1. trigonal LiMg2 [P-3m1]: DFT-PBEsol elastic tensor component C33 62.13 GPa, elastic tensor component C44 13.61 GPa
2. rutile SnO2 [P42/mnm]: DFT-r2SCAN elastic tensor component C33 451.9 GPa, elastic tensor component C44 101.0 GPa, VRH Poisson's ratio 0.299; vs expt.: C33 449.6 GPa (cassiterite (rutile structure), 298 K), C44 103 GPa (single crystal, ultrasonic pulse superposition), Poisson's ratio 0.294 (rutile, 298 K, Hill average from single-crystal constants, ultrasonic pulse)
3. hexagonal MgCd2Te3 [P6_3mc]: AM05 elastic tensor component C33 58.56 GPa, elastic tensor component C44 9.93 GPa, VRH Poisson's ratio 0.347, polycrystalline P-wave velocity 3.212 km s⁻¹, polycrystalline shear wave velocity 1.555 km s⁻¹, θD^el 159.2 K
4. PbHfO2S [P4/mmm], at 3 GPa: DFT-PBE elastic tensor component C33 198.6 GPa, elastic tensor component C44 31.87 GPa
5. rhombohedral ScSbSe3 [R3m]: PBE+D3(BJ) elastic tensor component C33 58.71 GPa, elastic tensor component C44 22.25 GPa, VRH Poisson's ratio 0.241
6. trigonal In3GaTe4 [P3m1]: r2SCAN+D3(BJ) elastic tensor component C33 26.28 GPa, elastic tensor component C44 9.19 GPa, VRH Poisson's ratio 0.241
7. wurtzite ZnS: DFT-PBEsol elastic tensor component C33 149.1 GPa, elastic tensor component C44 28.22 GPa; vs expt.: C33 138 GPa (single crystal, ultrasonic), C44 28.6 GPa
8. 2H delafossite CuInO2: DFT-r2SCAN elastic tensor component C33 349.6 GPa, elastic tensor component C44 18.79 GPa, VRH Poisson's ratio 0.371, polycrystalline P-wave velocity 5.501 km s⁻¹, polycrystalline shear wave velocity 2.490 km s⁻¹, θD^el 349.5 K
9. lonsdaleite (C) [P6_3/mmc]: DFT-r2SCAN elastic tensor component C33 1352 GPa, elastic tensor component C44 488.2 GPa, VRH Poisson's ratio 0.064, hardness (Vickers, empirical estimate) 83.92 GPa, polycrystalline P-wave velocity 18.39 km s⁻¹, polycrystalline shear wave velocity 12.55 km s⁻¹; vs expt.: C (cubic, Fd-3m): transverse speed of sound 12.31 km/s (298 K, quasi-isotropic); C (diamond, Fd-3m): Poisson's ratio 0.07 (indenter), Vickers hardness 7000 kgf/mm², longitudinal speed of sound 18000 m/s, or 18 km/s (average value)
10. tetragonal LuSi2NbO8 [I-4m2]: DFT-PBEsol elastic tensor component C33 482.0 GPa, elastic tensor component C44 99.63 GPa, VRH Poisson's ratio 0.297, polycrystalline P-wave velocity 7.822 km s⁻¹, polycrystalline shear wave velocity 4.206 km s⁻¹, θD^el 633.9 K
11. tetragonal PbSi2N4 [I-42d]: GFN1-xTB (tight binding) elastic tensor component C33 196.5 GPa, elastic tensor component C44 79.54 GPa, VRH Poisson's ratio 0.294, polycrystalline P-wave velocity 6.053 km s⁻¹, polycrystalline shear wave velocity 3.271 km s⁻¹, θD^el 467.8 K
12. tetragonal Cd2SSe [P-4m2]: r2SCAN+D3(BJ) elastic tensor component C33 69.93 GPa, elastic tensor component C44 23.15 GPa, VRH Poisson's ratio 0.379, polycrystalline P-wave velocity 3.912 km s⁻¹, polycrystalline shear wave velocity 1.729 km s⁻¹, θD^el 194.4 K
13. wurtzite ZnTe [P63mc]: PBE+D3 elastic tensor component C33 97.90 GPa, elastic tensor component C44 18.90 GPa
14. trigonal CdZn2Se3 [P3m1]: DFT-PBEsol elastic tensor component C33 108.7 GPa, elastic tensor component C44 19.35 GPa, VRH Poisson's ratio 0.333, polycrystalline P-wave velocity 4.041 km s⁻¹, polycrystalline shear wave velocity 2.023 km s⁻¹, θD^el 233.7 K
15. wurtzite InP: DFT-PBE elastic tensor component C33 118.4 GPa, elastic tensor component C44 25.76 GPa, VRH Poisson's ratio 0.279, hardness (Vickers, empirical estimate) 4.644 GPa, polycrystalline P-wave velocity 4.682 km s⁻¹, polycrystalline shear wave velocity 2.594 km s⁻¹; vs expt.: InP (F-43m): Poisson's ratio 0.36, Vickers hardness 4.2 GPa, transverse speed of sound 3.1 km/s; InP (zincblende, F-43m): longitudinal speed of sound 5.13 km/s (300 K)
16. YAgZnP2 [P3m1]: DFT-PBEsol elastic tensor component C33 156.3 GPa, elastic tensor component C44 28.60 GPa, VRH Poisson's ratio 0.305, polycrystalline P-wave velocity 5.120 km s⁻¹, polycrystalline shear wave velocity 2.711 km s⁻¹, θD^el 340.1 K